DFT results

compound & space group & system & functional & remark & result & expt. \\
\hline
ZnSc3Ru2 & P4/mmm & - & r²SCAN & - & resistivity ρ at 300 K 11 micro-ohm cm & - \\
SbTeSe & C2/m & - & PET-OMAD-S (machine-learned potential) & - & Voigt–Reuss–Hill shear modulus 12.77 GPa; Young's modulus (Voigt–Reuss–Hill average) 33.51 GPa; Hill-averaged Poisson ratio 0.312; polycrystalline longitudinal sound velocity 2.698 km s⁻¹; polycrystalline shear wave velocity 1.410 km s⁻¹; ΘD (elastic) 154.1 K & - \\
Lu₃NbO₇ & Cmcm & - & SevenNet-l3i5 (machine-learned potential) & without LO-TO splitting & ω_max(Γ) 897 cm⁻¹ & - \\
AuIn2 & Fm-3m & +0.8% uniaxial strain along [111] & r²SCAN & - & computed E_gap 0.0 eV & unstrained AuIn2 (Fm-3m): band gap = 0 eV (a metal, no gap) \\
AgLiHgSiTe4 & I-4 & - & mTASK & doubtful & directional harmonic mean hole mass ⟨1/mh*⟩⁻¹ 0.392 m_0 & - \\
Mg₄ZnS₃Se₂ & R3m & under biaxial strain of -1% in the (0001) plane & PBEsol & - & strain energy 1.506 meV per atom; mean in-plane normal stress in the tension-positive convention -1.049 GPa & - \\
Sc₂Zr₂FeRuCo₂ & I4mm & under biaxial strain of +1.2% in the (001) plane & r²SCAN & - & cell length a 4.546 Å; c 12.48 Å; density ρ 7.048 g/cm³; mean nearest-neighbour distance 2.740 Å; shortest bond length from Sc to its first coordination sphere 2.765 Å; largest Sc–ligand distance in the first coordination shell 3.214 Å & - \\
AlN & P4₂/mnm & under biaxial strain of +1% in the (110) plane & HSE06 & - & computed min. direct gap 5.127 eV & AlN (F-43m): smallest direct gap = 5.93 eV (film, spectroscopic ellipsometry) \\
MgScCu4 & F-43m & - & MS-B86bl & - & average volume per atom 14 Å3/atom & - \\
Sc₂CF₂ & P-3m1 & - & PBEsol & - & C33 20.43 GPa; C44 27.86 GPa; Hill-averaged Poisson ratio 0.174; polycrystalline longitudinal sound velocity 5.481 km s⁻¹; polycrystalline shear wave velocity 3.444 km s⁻¹; ΘD (elastic) 482.5 K & - \\
V2MoIr & Fm-3m & - & PET-OMat-S (machine-learned potential) & - & average volume per atom 14 Å3/atom & - \\
Hg₃Cd₅S₅Se₃ & P3m1 & - & PET-MAD-S 1.6 (machine-learned potential) & - & Voigt–Reuss–Hill shear modulus 14.21 GPa; Young's modulus (Voigt–Reuss–Hill average) 39.20 GPa; C11 74.28 GPa; C12 47.93 GPa; C13 39.65 GPa; C33 83.24 GPa & - \\
Cu₂PdZn₄ & I4/mmm & - & PBEsol & - & resistivity ρ at 300 K 11 micro-ohm cm & - \\
Pb₂VO₄ & I4/mmm & - & r²SCAN & without LO-TO splitting & ω_max(Γ) 526 cm⁻¹ & - \\
AuGeTe₄ & C2/m & under biaxial strain of -2.4% in the (010) plane & rev-vdW-DF2 & - & computed E_gap 0.0 eV & - \\
Ca2AsPS6 & R3 & - & HSE06+D3 & - & cell length a 6.567 Å; c 20.15 Å; density ρ 2.505 g/cm³; mean nearest-neighbour distance 2.238 Å; shortest bond length from Ca to its first coordination sphere 2.829 Å; largest Ca–ligand distance in the first coordination shell 2.909 Å & - \\
ilmenite NiTiO₃ & - & uniaxial [0001] strain of -1% & B3LYP & not the ground state & average volume per atom 10 Å3/atom & unstrained NiTiO3 (R-3): volume = 10.11 Å³/atom (diffraction) \\
AgInSe2O8 & C2/m & - & MACE-MPA-0 (machine-learned potential) & - & average volume per atom 16 Å3/atom & - \\
Ti₃In₃Al₂ & P-62m & - & HSE06 & - & computed E_gap 0.0 eV & - \\
SnGe & C2/m & - & HSE06 & - & average DOS within approximately ±0.2 eV of the Fermi level 0.378 states/eV per atom; mean carrier speed at the Fermi energy 10.41 10⁵ m/s & - \\
LaGa₆AlN₈ & P-42m & - & r²SCAN & - & lowest optical phonon frequency at Γ (imaginary shown as negative) 95.77 cm⁻¹; directionally averaged lattice thermal conductivity κL at room temperature 20.96 W m⁻¹ K⁻¹; lattice thermal conductivity κ⊥ (normal to c) at room temperature 24.85 W m⁻¹ K⁻¹; κph ∥ c at room temperature 13.19 W m⁻¹ K⁻¹; lattice thermal conductivity (κxx + κyy + κzz)/3 at room temperature with one isotope per element 21.66 W m⁻¹ K⁻¹ & - \\
Pd₂Sn₂SeS₅ & Cm & - & rVV10 & - & formation energy per atom -0.4 eV/atom & - \\
Fe₂CoGe & P4/mmm & under biaxial strain of -1% in the (100) plane & PBEsol+SOC & - & magnetic moment per atom 1.3 Bohr magnetons per atom & unstrained Fe2CoGe (F-43m): saturation moment per atom = 1.25 μB (polycrystal, 5 K, SQUID magnetometry at 5 T) \\
RbPtO₆Cl & P312 & uniaxial [0001] strain of +0.5% & r²SCAN & - & avg. transverse strain εT -0.026 % & - \\
Cd₂Sn₃O₈ & C2/m & - & PBEsol & - & average volume per atom 14 Å3/atom & - \\
InTe & Fm-3m & - & BEEF-vdW & without LO-TO splitting & ω_max(Γ) 69 cm⁻¹ & - \\
BaPb3S4 & Cmmm & +0.8% uniaxial strain along [010] & r²SCAN & - & cell length a 8.606 Å; cell length b 12.27 Å; c 4.306 Å; density ρ 6.481 g/cm³; mean nearest-neighbour distance 3.023 Å; shortest bond length from Pb to its first coordination sphere 2.990 Å & - \\
BSeCl & Amm2 & +2% strain along [010], no Poisson relaxation & LDA & - & strain energy 0.349 meV per atom; applied uniaxial stress (σ > 0 for tension) 0.297 GPa & - \\
BaAuGa₃ & I4mm & - & HISS & - & computed E_gap 0.0 eV & - \\
AgAl3As2Se2 & P-4m2 & - & PBEsol & without LO-TO splitting & ω_max(Γ) 392 cm⁻¹ & - \\
zircon-type LuVO4 & I41/amd & -1.2% uniaxial strain along [001] & r²SCAN & - & computed min. direct gap 3.360 eV & unstrained LuVO4 (I41/amd): band gap = 3.8 eV (single crystal) \\
YZn₂AlGa & F222 & - & PBEsol & - & average DOS within approximately ±0.4 eV of the Fermi level 0.250 states/eV per atom; highest zone-center phonon frequency of the computed cell 305.8 cm⁻¹; ΔH_mix relative to YZn₂Ga₂ (I4/mmm) and YZn₂Al₂ (I4/mmm) -3.468 meV per atom & - \\